Simulation summary

## Fr4K2IBr5 (Cm)
HSEsol results
calculated energy band gap: 4.45 eV

## Mg₃Cd₃Se₂Te₄ (P3m1), (0001) in-plane biaxial strain of +1%, no out-of-plane cell relaxation
DFT-HSE06 results
calculated energy band gap: 1.74 eV

## Ba5Se4Te (I4/m), on the lattice of Sr5Se4Te
v2-sregTM results
calculated energy band gap: 1.59 eV

## elpasolite Cs₂AgBiBr₆
DFT (LDA) results
calculated energy band gap: 1.09 eV
experiment: band gap 2.19 eV (double perovskite, earlier high-pressure experiment)

## Ba₂SrMn₂O₈ (R3̄m), (0001) plane strained biaxially by -0.75%
DFT-r2SCAN results
calculated energy band gap: 1.72 eV

## SrRuTeO6 (P312)
DFT-HSE06 results
calculated energy band gap: 1.90 eV

## In₄AsPSb₂ (I4̄)
DFT-r2SCAN results
calculated energy band gap: 0.20 eV

## AlB2N3 (P3m1)
DFT-HSE06 results
calculated energy band gap: 4.48 eV

## Pd₃Hg (I4/mmm)
DFT-HSE06 results
calculated energy band gap: 0.00 eV

## MgCd₂HgS₄ (Pm), [001] axis strained uniaxially by -2.4%
DFT-HSE06 results
calculated energy band gap: 2.14 eV

## Fe₃Ag₃O₄ (R3̄m), lattice parameters set to Ag₃Au₃O₄ values
DFT-HSE06 results
calculated energy band gap: 0.00 eV

## NaSr₂LaSe₄ (P2/m), (001) plane strained biaxially by -0.5%
DFT-HSE06 results
calculated energy band gap: 2.26 eV